We ran DFT-r2SCAN on cubic SrZrO3 in Pm-3m and found that its volume is 14.3 Å^3/atom. As measured, SrZrO3 (Pnma) has a volume of 13.79 Å³/atom (diffraction).
We ran SevenNet-l3i5 (machine-learned potential) on Co2Ru2GeSi3 in Pm and found that its volume is 13.1 Å^3/atom.